Computed values

Hg3Rb3Cl5 (P2/m) | r2SCAN+rVV10 | calculated least direct gap: 2.30 eV
Pb2ThO4 (I4/mmm) | r2SCAN+rVV10 | lowest optical vibration at Γ: 61 cm⁻¹ | highest vibration at Γ, with the longitudinal shift: 537 cm⁻¹ | least principal static permittivity: 11.29
Ta2BSe2 (P-3m1) | DFT-PBEsol | phonon-limited resistivity at 300 K along the best direction: 38.98 μΩ cm | ratio of the highest to the lowest resistivity by direction: 10.28 | phonon-limited resistivity at 77 K by Ziman's formula: 9.09 μΩ cm | rise of the phonon-limited resistivity with temperature at 300 K: 0.38 % per K | Drude lifetime of the electrons at 300 K: 6.7 fs | plasma energy in PBEsol: 3.61 eV
CoAg2NaF6 (Fm-3m) | r2SCAN+U (remark: without LO-TO splitting) | top optical phonon: 611 cm-1
MgAgAs-type PtTiGe, element: Ge | PBEsol, harmonic | lowest optical phonon at Γ (negative if imaginary) by PBEsol: 199 cm⁻¹ | highest phonon at Γ without the LO shift by PBEsol: 247 cm⁻¹ | lowest phonon among the waves that double the cell (negative if imaginary) by PBEsol: 85 cm⁻¹ | most imaginary phonon (negative, or 0 if there is none) by PBEsol: 0 cm⁻¹ | top of the phonon spectrum by PBEsol: 300 cm⁻¹ | mean phonon frequency by PBEsol: 190 cm⁻¹
NbKSe2 (P6_3/mmc) | a model fitted to full electron-phonon transport (PBEsol, on bands fitted to HSE06's, with spin-orbit coupling) | best power factor with electrons, as a mean over directions, by a model fitted to full matrix elements: 44 μW/(cm K²)
IrScLiGe (F-43m) | anisotropic Eliashberg theory in PBEsol | superconducting temperature by anisotropic Eliashberg theory: 2.4 K
TlZnMoO5H (Pnma) | r2SCAN+rVV10 | change of the mean refractive index with pressure: 20.20 10⁻³ per GPa | largest stress-optic coefficient: 10.35 per TPa | largest acousto-optic figure of merit for longitudinal sound: 34.53 10⁻¹⁵ s³/kg | largest Brillouin figure n⁷p²/ρv: 811 10⁻⁹ m² s/kg
Ba3PCl3 (Pm-3m) | an independent-particle absorption spectrum (r2SCAN, shifted to HSE06's gap) | photon energy at which absorption reaches 1 per μm: 1.69 eV | electronic permittivity by independent particles: 4.19 | spread of the onset of absorption between polarisations: 0.00 eV | calculated height of the onset of absorption above the band gap: 0.00 eV
Y2AsTe3 (P-4m2) | anisotropic Eliashberg theory in PBEsol | superconducting temperature by anisotropic Eliashberg theory: 0.1 K
gamma-InSe (R3m) | optB86b-vdW | energy of formation: -0.5 eV/atom; vs expt.: formation enthalpy = -118 kJ/mol, or -0.6115 eV/atom (rhombohedral, 298 K)
AlCaAs (Cmcm) | a learned potential, on a structure that the potential relaxed and DFT didn't | volume by a learned potential, on a structure that it relaxed and DFT didn't: 21.19 Å³ per atom | formation energy by a learned potential, on a structure that it relaxed and DFT didn't: -0.723 eV per atom | energy above rivals by a learned potential, on a structure that it relaxed and DFT didn't: 223 meV per atom
Na4O(NO2)2 (Fmmm) | DFT-HSE06 | calculated band gap: 2.1 eV
InRb3N2 (R-3m) | DFT-PBE | net moment: 0.0 μB/atom
Ba2Si (dibarium silicide) (Pnma) | DFT-HSE06 | energy of formation: -0.4 eV/atom; vs expt.: formation enthalpy = -107 kJ/mol (powder, Knudsen effusion vapour pressures)
ZnC2N3 (P-1) | optB86b-vdW | energy of formation: 0.3 eV/atom
Be2MgBr6 (C2/m) | DFT-HSE06 | calculated least direct gap: 4.96 eV
Ir4Rh4Mg (I4/mmm) | DFT-r2SCAN | energy of formation: -0.1 eV/atom
ThC2N4 (P4/mmm) | DFT-r2SCAN | energy of formation: -0.7 eV/atom
CdCaLi (Imma) | DFT-PBEsol | calculated band gap: 0.0 eV
SbBr3 (antimony tribromide) (R-3) | DFT-r2SCAN | electronic permittivity: 4.37
Sn3Ra (P6_3/mmc) | DFT-r2SCAN | lowest plasma frequency of any direction: 2.39 eV | highest plasma frequency of any direction: 8.05 eV | root-mean-square Fermi velocity: 8.82 10⁵ m/s | resistivity times mean free path: 18.9 10⁻¹⁶ Ω m² | resistivity times mean free path, along the best axis: 8.1 10⁻¹⁶ Ω m² | resistivity times mean free path, along the worst axis: 55.6 10⁻¹⁶ Ω m²
InCu4Zr (F-43m) | DFT-r2SCAN | energy above competing phases: 27 meV/atom | states at Fermi level: 0.53 per eV per atom
Na4HgSb2 (R-3m) | r2SCAN+rVV10 | density: 3.85 g/cm³ | energy above competing phases: 24 meV/atom | cohesive energy: 2.00 eV/atom